Computed values

Compound	Symmetry	lab value	Functional	net magnetization [μ_B/atom]
monoclinic MnFe₄CoSi₄	Cm	-	PBE	0.40
triclinic (H₃O)HSO₄	P1̄	-	r2SCAN	0.00
orthorhombic RbGe₂Br₃Cl₂	Ama2	-	r2SCAN+rVV10	0.00
monoclinic LaPCl	P2₁/c	-	r2SCAN+rVV10	0.00
hexagonal Hf₂MoBe₃	P6₃/mmc	-	r2SCAN	0.00
hexagonal Hf₉TiOs₃Si	P6₃/mmc	-	r2SCAN	0.00
In3GaS4	P1	-	PBE	0.00
delafossite YCuO₂	R3̄m	-	r2SCAN+rVV10	0.00
Fe3Cr2O7F7	Cm	-	PBE	0.26
cubic CrTi₃N₄	Pm3̄m	-	PBE	0.28
MnSc2Se4	Fd-3m	saturation moment per atom = 0.6786 μB (single crystal, in a saturating field, 0.5 K, pulsed-field magnetization to 23 T)	r2SCAN+rVV10	0.00
NbMo6S8	R-3	-	r2SCAN	0.08
BaZnSn	P63/mmc	-	r2SCAN+rVV10	0.00
tetragonal BaPt₃Al₄	P4/mmm	-	r2SCAN	0.00
monoclinic SrZrF₆	P2₁/m	-	r2SCAN	0.00
cubic SrPb₂TeO₆	Fm3̄m	-	r2SCANh	0.00